Computed values

Ti6CoPd (Pm-3) by MS-PBEl → average volume per atom 15.4 A^3/atom
Pd8Zr (#139) by r2SCAN meta-GGA → incompressibility 182 GPa
AgCr2Se4 (#227), tetrahedral magnetic structure by AM05 → magnetization M 0.00 μB per atom
RuTa7 (#139) by HSE06 hybrid DFT → D(E) averaged from about 0.2 eV below to about 0.2 eV above E_F 0.674 states/eV per atom, Hill shear modulus 68.55 GPa, Young's modulus (Voigt–Reuss–Hill average) 186.3 GPa, c11 312.4 GPa, c12 183.3 GPa, c13 170.6 GPa
B4C2CoIr3La2 (#134) by MACE-MPA-0 (machine-learned potential) → transverse sound velocity v_t of the polycrystalline aggregate 2.533 km s⁻¹, elastic Debye temperature θ_D 361.4 K
BiCd2GeP3Si (#1) by PET-MAD-S 1.6+D3(BJ) (machine-learned potential) → Hill shear modulus 28.54 GPa, Young's modulus (Voigt–Reuss–Hill average) 74.59 GPa, VRH Poisson's ratio 0.307, longitudinal acoustic velocity (polycrystalline average) 4.338 km s⁻¹, transverse sound velocity v_t of the polycrystalline aggregate 2.290 km s⁻¹, elastic Debye temperature θ_D 264.5 K
C14H22Cl2Cu2N4O2 (P-1), at 2 GPa by DD-RSH-CAM → calculated lowest direct bandgap 2.474 eV
Co3Ge4Ni5 (#156) by SevenNet-l3i5 (machine-learned potential) → average volume per atom 11.7 A^3/atom
AsMoP (#29), (001) plane strained biaxially by +2% by HSE06 hybrid DFT → average volume per atom 16.0 A^3/atom
Li6TiY2 (#191) by MACE-MPA-0 (machine-learned potential) → incompressibility 30 GPa
O8U3 (#65), +2.25% (010) biaxial strain, out-of-plane dimension fixed by MS1 → magnetization M 0.18 μB per atom
Ag4F3H (#221) by r2SCAN meta-GGA → calculated E_g 1.09 eV
Bi3SbSe2Te4 (#6), (010) plane strained biaxially by +2% by r2SCAN+D3(BJ) → energy difference ΔE with respect to the unstrained lattice 4.564 meV atom⁻¹, direction-averaged in-plane stress σ_ip (positive for tension) 1.085 GPa
Nb8V (I4/mmm), -0.8% uniaxial strain along [001] by DFT (PBEsol) → average volume per atom 17.0 A^3/atom
Yb2O2Se (P-3m1), at 3 GPa by HSE06 hybrid DFT → average volume per atom 15.7 A^3/atom; vs lab value: Yb2O2Se (P-3m1) at ambient pressure: volume = 16.41 Å³/atom (diffraction)
C7F9N (Fdd2) by HSE06+D3(BJ) → calculated E_g 5.79 eV